Simulation summary

ErTaC2 in R-3m
functional: SevenNet-0 (machine-learned potential)
bulk modulus: 194 GPa

AuAg3In in R3m, +1.5% biaxial strain in the (0001) plane
functional: GGA-PBEsol
theoretical band gap: 0.00 eV

RuPtNi4Si6 in I-42m
functional: GGA-PBEsol
formation energy: -0.35 eV/atom

WMo2CrN4 in P3m1, -0.5% biaxial strain in the (0001) plane
functional: GGA-PBE
remark: doubtful
volume: 9.6 Å³/atom

Li3Fe3PdO8 in R-3m, -0.8% biaxial strain in the (0001) plane
functional: r²SCAN
strain normal to the (0001) plane: 0.524 %

Ni2PdSn in Fm-3m
functional: GGA-PBE
density of states at the Fermi level: 0.617 states/eV per atom
mean Fermi velocity: 5.592 10⁵ m/s
elastic constant C11: 152.3 GPa
elastic constant C12: 161.5 GPa
elastic constant C44: 85.60 GPa

Ag6SiMoO8 in R3, +2.25% biaxial strain in the (10-10) plane
functional: GGA-PBE
volume: 16.0 Å³/atom

CdCl2 in R-3m, +1.5% biaxial strain in the (0001) plane
functional: rev-vdW-DF2
volume: 25.3 Å³/atom
expt.: unstrained CdCl2 (R-3m): volume = 24.94 Å³/atom (diffraction)

3C-SiC
functional: PET-OMat-S+D3(BJ) (machine-learned potential)
formation energy: -0.32 eV/atom
expt.: formation enthalpy = -65.3 kJ/mol, or -0.338 eV/atom (β, cubic, 298 K)

CuMnAlF6 in P-31c
functional: r²SCAN
net magnetic moment: 0.56 μB/atom

MoW3 in Fm-3m, on the lattice of TaW3
functional: GGA-PBEsol
remark: doubtful: the k-mesh, or the interpolation on it, may be too coarse
density of states at the Fermi level: 0.541 states/eV per atom
mean Fermi velocity: 4.930 10⁵ m/s

Al4P3N in Amm2
functional: GFN1-xTB (tight binding)
lowest optical phonon at the zone centre (negative if imaginary): 86.90 cm⁻¹